DFT (PBEsol) predicts that delafossite CuInO$_2$ (remark: without LO-TO splitting) has a highest zone-center phonon frequency of 656 cm-1. Experimentally, it has a highest zone-centre phonon of 678 cm⁻¹ (3-layer polytype, powder, Raman).

DFT (PBEsol) gives NaIn2 [Fd-3m] (remark: without LO-TO splitting) a highest zone-center phonon frequency of 185 cm-1.

PET-MAD-S 1.6 (machine-learned potential) gives ZrNbCN [P3m1] (remark: without LO-TO splitting) a highest zone-center phonon frequency of 690 cm-1.

GFN1-xTB (tight binding) predicts that zinc blende GaAs [F$\bar{4}$3m, #216] ([110] axis strained uniaxially by +1.2%) (remark: without LO-TO splitting) has a highest zone-center phonon frequency of 213 cm-1. Experimentally, unstrained GaAs (F-43m) has a highest zone-centre phonon of 268.2 cm⁻¹ (far-infrared ellipsometry).